DFT results

* hexagonal LaCuO2 (P63/mmc): r2SCAN computed band-gap energy 2.8 eV
* monoclinic Co2PtCu8 (C2/m): optPBE-vdW magnetic moment per atom 0.3 Bohr magnetons per atom
* cubic Ba2LaCoO6 (Fm-3m): HSE06 magnetic moment per atom 0.2 Bohr magnetons per atom
* rhombohedral Fe5Co2Pt (R3m): r2SCAN enthalpy of formation -0.1 eV per atom
* tetragonal RuPt (P4/mmm), shear strain of +3.38% between the [001] and [100] directions: r2SCAN mean nearest-neighbour distance 2.706 angstrom, d_min(Pt–first shell) 2.706 angstrom, distance from platinum to the furthest atom in its first coordination sphere 2.772 angstrom
* triclinic C12H12Cl4AuN2 (P-1): LDA density of electronic states g(E) within roughly 0.4 eV on either side of the Fermi level 0.125 states/eV per atom
* rhombohedral CdSnBr6 (R-3): r2SCAN hole conductivity effective mass (directional harmonic mean) 0.853 m0, 50th-percentile optical transition energy 6.301 eV
* tetragonal Mg4CoSTe4 (I-4): PBEsol+DMFT largest lasting magnetic moment of any d shell in the paramagnetic regime 2.870 μB, maximum instantaneous local moment of a d shell 2.901 μB
* orthorhombic HgAlNO (Pmma): DD-PBE0 computed band-gap energy 3.6 eV
* orthorhombic RbHg2AlTe4 (I222): r2SCAN vt (polycrystal) 1.213 km/s, Debye temperature from elastic constants 119.2 K
* orthorhombic Ta2Nb3Au (Cmmm): HSE06 density of electronic states g(E) within roughly 0.2 eV on either side of the Fermi level 0.758 states/eV per atom, modulus of rigidity (Hill average) 56.83 GPa, VRH Young's modulus 155.3 GPa, Poisson's ratio (Hill) 0.366, polycrystalline longitudinal elastic wave velocity vl 4.534 km/s, vt (polycrystal) 2.083 km/s
* trigonal In7GaTe3Se5 (P3m1), ε_biax = +3% in the (0001) plane: HSE06+D3 atomic volume 33 A^3/atom
* BiNbO4 (P2/c): PBEsol modulus of rigidity (Hill average) 56.45 GPa, VRH Young's modulus 148.9 GPa, Poisson's ratio (Hill) 0.319, polycrystalline longitudinal elastic wave velocity vl 5.234 km/s, vt (polycrystal) 2.697 km/s
* trigonal Nb2Ta3Mo4 (P-3m1): HSE06 enthalpy of formation -0.2 eV per atom
* orthorhombic sodium monoxide (Pnma): r2SCAN density 2.676 g/cm3, mean nearest-neighbour distance 2.333 angstrom, lattice constant a 6.014 angstrom, unit-cell edge length b 3.656 angstrom, unit-cell parameter c 6.996 angstrom, mean first-shell distance at the Na site 2.374 angstrom; vs measured: Na2O (Fm-3m): density 2.36 g/cm³
* monoclinic C18H14N2S4 (P21/c), ε_biax = +1% in the (100) plane: rVV10 atomic volume 11 A^3/atom; vs measured: unstrained C18H14N2S4 (P21/c): volume 11.28 Å³/atom (295 K, diffraction)
* Sc3FeSe6 (R-3): HLE17 magnetic moment per atom 0.5 Bohr magnetons per atom
* trigonal Cr4Co2CAs (P-3m1): LDA (remark: doubtful: it includes the strain energy of another functional's geometry) enthalpy of formation 0.2 eV per atom
* orthorhombic FePd2PtNi4 (Pmmm), same cell size and shape as FeCo2PtNi4: r2SCAN mean nearest-neighbour distance 2.477 angstrom, average distance from the Pd site to its 12 nearest neighbors 2.532 angstrom
* Sr2TaPt4Si3 (P-4m2): PET-OMat-S (machine-learned potential) (remark: without LO-TO splitting) maximum zone-center phonon frequency (no LO-TO splitting) 314 cm^-1
* TaNiCu2 (Pmmn): SevenNet-l3i5 (machine-learned potential) bulk modulus B 172 GPa
* orthorhombic CdHg2Se3 (F222): PBEsol (remark: doubtful: the k-mesh, or the interpolation on it, may be too coarse) density of electronic states g(E) within roughly 0.2 eV on either side of the Fermi level 0.284 states/eV per atom
* orthorhombic MgHf4TiNi6 (Imm2), ε_biax = -1% in the (001) plane: r2SCAN atomic volume 15 A^3/atom
* tetragonal Ti4NbCo5 (P4/mmm), 8 GPa: PBEsol spin polarisation near the Fermi level 10.37 %
* tetragonal MgCd2ZnS4 (P-42m), same cell size and shape as MgCd2ZnSe4: AM05 computed Eg (direct) 1.470 eV
* hexagonal PtZn2Ge (P63/mmc), ε_biax = -3% in the (0001) plane: r2SCAN strain perpendicular to the (0001) plane 1.565 %
* TaMoSi2C4 (P3m1), at 4 GPa: HSE06 density of electronic states g(E) within roughly 0.2 eV on either side of the Fermi level 0.281 states/eV per atom
* C11H7AuIN (P-1), at 2 GPa: HSE06+D3(BJ) computed band-gap energy 3.2 eV
* monoclinic PdAg2Sn4 (C2/m): HSE06 density of electronic states g(E) within roughly 0.2 eV on either side of the Fermi level 0.303 states/eV per atom
* Na3CrF6 (P-31c): PBEsol bulk modulus B 39 GPa
* ZnAl2SnO6 (R3), R3 order with 46% unlike pairs: r2SCAN computed band-gap energy 3.7 eV
* tetragonal AgZnNbO4 (I-4), same cell size and shape as AgZnVO4: PBEsol computed Eg (direct) 2.478 eV